Calculated properties

We ran r2SCANh on ErBiW2O9 in Pnma (remark: 4f levels left out) and found that its calculated bandgap energy is 4.1 eV.

We ran r²SCAN on orthorhombic GdMnO3 and found that its calculated bandgap energy is 0.1 eV. Measurements on GdMnO3 (Pnma) find a band gap of 1.2 eV (UV-visible absorption).

We ran vdW-DF2 on Sr2SnSe5 in P21212 and found that its calculated bandgap energy is 0.6 eV.

We ran HSE on H3PO4 in P21/c and found that its calculated bandgap energy is 7.8 eV.

We ran rev-vdW-DF2 on Tl2SeO4 in Pnma and found that its calculated bandgap energy is 3.1 eV.

When orthorhombic CaZrO3 in Pnma is calculated with HSEsol, the calculated bandgap energy is 5.7 eV.

When Ca10Ge16B6O51 in Pba2 (r2SCAN-optimized structure) is calculated with PBE0, the calculated bandgap energy is 5.7 eV.

We ran PBE0 on portlandite Ca(OH)2 and found that its calculated bandgap energy is 6.6 eV.

We ran r2SCAN0 on pyrite-type OsS2 (r2SCAN-optimized structure) and found that its calculated bandgap energy is 1.6 eV. When it is measured, the optical gap is 2.0 eV (300 K, direct).

When spinel ZnGa2O4 in Fd-3m is calculated with HSE06+D3, the calculated bandgap energy is 4.5 eV.

We ran PBE+U on 2H-WSe2 and found that its calculated bandgap energy is 0.8 eV. Experiment gives it a band gap of 1.2 eV (layer-type).

We ran LC-ωPBE on Y2Mo4O15 in P21/c (on the r2SCAN structure) and found that its calculated bandgap energy is 10.3 eV. In the lab, Y2Mo4O15 (P21/c) shows a band gap of 3.5 eV (monoclinic, powder, UV-vis diffuse reflectance).

When Sr2ZnSn2OS6 in P-421m (r2SCAN-optimized structure) is calculated with an optimally tuned hybrid with spin-orbit coupling, the calculated bandgap energy is 3.9 eV. In experiments on Sr2ZnSn2OS6 (P-421m), the band gap is 3.52 eV (tetragonal).

We ran HSE on antifluorite Mg2Ge in Fm-3m (r2SCAN-optimized structure) and found that its calculated bandgap energy is 0.5 eV. In experiments on it, the band gap is 0.55 eV (polycrystal, thermal gap, extrapolated to 0 K).

When jeppeite (K2Ti6O13) in C2/m is calculated with HSE06+D3, the calculated bandgap energy is 4.6 eV. Measurements on K2Ti6O13 (C2/m) find a band gap of 3.5 eV (powder).

When sphene (CaTiSiO5) in C2/c is calculated with LAK, the calculated bandgap energy is 3.5 eV.

When rhombohedral GeTe is calculated with GGA-PBEsol, the calculated bandgap energy is 0.4 eV. Measurements on it find an optical gap of 0.8 eV (crystalline, approximate absorption edge, probably Burstein-shifted above the true gap).

When RbCu2VS4 in Ama2 (on the r2SCAN structure) is calculated with DD-r2SCANH with spin-orbit coupling, the calculated bandgap energy is 2.5 eV. As measured, it has a band gap of 1.45 eV (optical measurement).

We ran DD-r2SCANH with spin-orbit coupling on Ba3Bi2TeO9 in P-3c1 (r2SCAN-optimized structure) and found that its calculated bandgap energy is 2.9 eV.

When Li2GeO3 in Cmc21 is calculated with rev-vdW-DF2, the calculated bandgap energy is 3.6 eV. Experimentally, it has an optical gap of 6.0 eV.

When calcium ferrite-type SrIn2O4 (r2SCAN-optimized structure) is calculated with DD-RSH-CAM with spin-orbit coupling, the calculated bandgap energy is 4.6 eV. Measurements on SrIn2O4 (Pnma) find a band gap of 3.6 eV (tunnel structure).

When CaTa4O11 in P6322 is calculated with LDA, the calculated bandgap energy is 3.6 eV. When it is measured, the band gap is 4.5 eV (optical transmission).

We ran r2SCANh on Ba3InS4Cl in I4/mcm (at the r2SCAN+rVV10 geometry) and found that its calculated bandgap energy is 3.9 eV.

We ran B3LYP on filled skutterudite CeRu4P12 (r2SCAN-optimized structure) and found that its calculated bandgap energy is 0.6 eV. In experiments on it, the band gap is 0.08 eV (filled skutterudite, NMR).